Simulation summary

Experimentally, unstrained ZrGeO4 (I41/a) has a volume of 10.41 Å³/atom (diffraction). We ran GGA-PBEsol on orthorhombic ZrGeO4 in Cmmm, #65 (+3% [100] uniaxial strain) and found that its volume is 11.3 Å3/atom.
We ran MACE-MPA-0 (machine-learned potential) on BaMgIrO4 in I4mm and found that its volume is 13.9 Å3/atom.
Experiment gives NaNbO3 (Pbcm) a volume of 11.88 Å³/atom (diffraction). We ran GGA-PBEsol on T1-phase NaNbO3 in Cmcm and found that its volume is 11.8 Å3/atom.
We ran EAM (force field) on monoclinic ordered W0.8Mo0.2 in C2/m, #12 and found that its volume is 15.9 Å3/atom.
We ran GGA-PBEsol on hexagonal Mg2CrB6 in P6/mmm, #191 and found that its volume is 8.8 Å3/atom.
We ran GGA-PBEsol on trigonal ordered Mg0.5Zn0.5O in P3m1, #156 (+1.5% [11-20] uniaxial strain) and found that its volume is 11.9 Å3/atom.
In the lab, PbS (Fm-3m) shows a volume of 25.86 Å³/atom (120 K, diffraction). When galena (PbS) is calculated with GGA-PBEsol, the volume is 25.7 Å3/atom.
When monoclinic Sc2InN3 in C2/m, #12 ((001)-plane biaxial strain: +0.8%) is calculated with PET-OMAD-S (machine-learned potential), the volume is 11.7 Å3/atom.
We ran GGA-PBEsol on tetragonal LuIn2Ga in P4/mmm, #123 and found that its volume is 21.4 Å3/atom.
Measurements on unstrained Ni3B (Pnma) find a volume of 9.48 Å³/atom (293 K, diffraction). We ran GGA-PBEsol on orthorhombic Ni3B in Pnma, #62 (+2.4% [010] uniaxial strain) and found that its volume is 9.2 Å3/atom.
In experiments on AgNO3 (Pbca), the volume is 12.97 Å³/atom (diffraction). When rhombohedral AgNO3 in R-3c, #167 is calculated with PBE+D3 (remark: doubtful: it relaxed to a cell whose proportions differ from the given one's by over 8%), the volume is 12.9 Å3/atom.
We ran GFN1-xTB (tight binding) on orthorhombic GeSi4C in Imm2, #44 (-1% [001] uniaxial strain) and found that its volume is 18.5 Å3/atom.
We ran GGA-PBE on cubic ordered AlSb0.25P0.75 in P-43m, #215 and found that its volume is 23.3 Å3/atom.
When zinc blende AlP is calculated with GGA-PBEsol, the volume is 20.4 Å3/atom.
We ran PET-OMat-S+D3(BJ) (machine-learned potential) on monoclinic HfPtSe4 in P2/m, #10 ((100)-plane biaxial strain: -1.5%) and found that its volume is 22.3 Å3/atom.
We ran MACE-MPA-0 (machine-learned potential) on Pb5Ge2Si5 in P3m1 (at 6 GPa) and found that its volume is 25.1 Å3/atom.
We ran PET-MAD-S 1.6 (machine-learned potential) on tetragonal HfSnSe4 in P4/mmm, #123 and found that its volume is 24.7 Å3/atom.
In experiments on GeO2 (P42/mnm), the volume is 9.26 Å³/atom (diffraction). When GeO2 in P42/nmc is calculated with PBE+D3, the volume is 11.9 Å3/atom.
As measured, HfB2 (P6/mmm) has a volume of 9.90 Å³/atom (diffraction). When AlB2-type HfB2 in P6/mmm, #191 is calculated with LDA, the volume is 9.6 Å3/atom.
In experiments on unstrained BaGe (Cmcm), the volume is 32.45 Å³/atom (diffraction). When BaGe in Cmcm (-1% uniaxial strain along [001]) is calculated with GGA-PBEsol, the volume is 31.7 Å3/atom.
When monoclinic AlB3N4 in C2/m, #12 (P = 2 GPa) is calculated with PBE+D3(BJ), the volume is 9.2 Å3/atom.
When monoclinic ordered Ge0.5Si0.5O2 in P2_1/c, #14 (+0.5% [100] uniaxial strain) is calculated with PET-OMAD-S (machine-learned potential), the volume is 8.6 Å3/atom.
We ran rev-vdW-DF2 on hexagonal GeSb4Te7 ((0001)-plane biaxial strain: +1%) and found that its volume is 31.9 Å3/atom.
When trigonal BaK2S2 in P-3m1, #164 is calculated with GGA-PBE, the volume is 33.3 Å3/atom.